Computed values

r2SCAN predicts that MgSnO3 in C2/m has a volume of 11.8 Å³/atom. PET-MAD-S 1.6 (machine-learned potential) predicts that CuZnAs in P63mc (+2.4% biaxial strain in the (11-20) plane) has a volume of 18.5 Å³/atom. BEEF-vdW predicts that CaBe<sub>2</sub>P<sub>2</sub> in #164 has a volume of 16.1 Å³/atom. PET-OMAD-S (machine-learned potential) gives BaCaCuAg in #38 a volume of 28.3 Å³/atom. EAM (force field) gives Co<sub>3</sub>PtNi<sub>2</sub> in #156 a volume of 11.7 Å³/atom. HSE06 predicts that SiGe7 in Pmm2 has a volume of 22.6 Å³/atom. PET-MAD-S 1.6 (machine-learned potential) predicts that NbVO<sub>5</sub> in #31 (under biaxial strain of +2.4% in the (001) plane) has a volume of 13.5 Å³/atom. r2SCAN+D3(BJ) predicts that InSiTe3 in R-3 has a volume of 31.3 Å³/atom. r2SCAN predicts that SrCu<sub>5</sub> in #216 has a volume of 15.3 Å³/atom. When SrCu5 (P6/mmm) is measured, the volume is 16.21 Å³/atom (diffraction). r2SCAN predicts that FeCr<sub>2</sub>S<sub>4</sub> in #12 (under biaxial strain of -0.8% in the (001) plane) has a volume of 13.4 Å³/atom. Experimentally, unstrained FeCr2S4 (Fd-3m) has a volume of 17.85 Å³/atom (diffraction). MACE-MPA-0 (machine-learned potential) gives Nb<sub>2</sub>Pd in #140 (under biaxial strain of -1.6% in the (001) plane) a volume of 17.3 Å³/atom. PBEsol gives BaCuGe<sub>3</sub> in #42 a volume of 20.5 Å³/atom. PBEsol predicts that La<sub>2</sub>ScAu in #99 has a volume of 26.4 Å³/atom. r2SCAN+SOC predicts that Ta<sub>2</sub>TiC<sub>3</sub> in #129 has a volume of 10.8 Å³/atom. HSE06 gives arsenopyrite-type FeAsSe a volume of 15.4 Å³/atom. HSE06 predicts that InSb-IV in Cmcm (+2.4% uniaxial strain along [100]) has a volume of 28.5 Å³/atom. In experiments on unstrained InSb (F-43m), the volume is 33.85 Å³/atom (diffraction). BLYP predicts that TaAu in P4/nmm (remark: doubtful: it relaxed to a cell whose proportions differ from the given one's by over 8%) has a volume of 18.9 Å³/atom. rMS-RPBEl predicts that BaMg<sub>2</sub>S<sub>3</sub> in #71 has a volume of 23.8 Å³/atom. r2SCAN predicts that In<sub>6</sub>PAs<sub>2</sub>Sb<sub>3</sub> in #156 has a volume of 31.3 Å³/atom. PBEsol gives HfAgGa<sub>2</sub> in #123 a volume of 16.8 Å³/atom. PBEsol predicts that AlGa3SnAs2Se in Cm has a volume of 24.6 Å³/atom. OFR2 predicts that Ta<sub>2</sub>MoN<sub>3</sub> in #190 has a volume of 11.2 Å³/atom. rSCAN gives LaAlSeS in #6 (under biaxial strain of +1.6% in the (001) plane) a volume of 24.3 Å³/atom. LDA gives GeCd<sub>2</sub>Zn<sub>3</sub>O<sub>6</sub> in #146 a volume of 13.1 Å³/atom.